| crystal | space group | case | functional | remark | effective mass of electrons [m_e] | measured |
|---|---|---|---|---|---|---|
| Nb1 O4 Y1 | No. 65 | - | r²SCAN | - | 0.89 | - |
| Ga1 N3 Sc1 Y1 | No. 107 | - | LDA | doubtful | 0.24 | - |
| Mo2 S1 Se3 | - | two-dimensional (2D) nanosheet, in-plane strain: -1.5%, biaxial | GFN1-xTB (tight binding) | - | 0.62 | - |
| alpha-Ga2O3 | - | +1.5% [1-100] uniaxial strain, lateral dimensions fixed | LDA | - | 0.23 | Ga2O3 (alpha (corundum, rhombohedral), R-3c): electron mass = 0.297 m_e (film, in the basal plane, infrared ellipsometry) |
| Os1 Sb1 Se1 | No. 14 | under biaxial strain of +2.4% in the (001) plane | LDA | doubtful | 0.56 | - |
| BaSrTi2O6 | Cm | - | PBEsol | - | 0.75 | - |
| Se1 Sn1 | No. 63 | -1.5% [100] uniaxial strain, lateral dimensions fixed | r²SCAN | - | 0.22 | - |
| Sc3InGa2N6 | P3m1 | - | r²SCAN | - | 0.51 | - |